When hexagonal Mn2Ta [P6_3/mmc] is calculated with DFT-PBEsol, the E_f is -0.27 eV/atom. When it is measured, the formation enthalpy is -43.51 kJ/mol (C14 Laves, MgZn2-type, high-temperature direct synthesis calorimetry).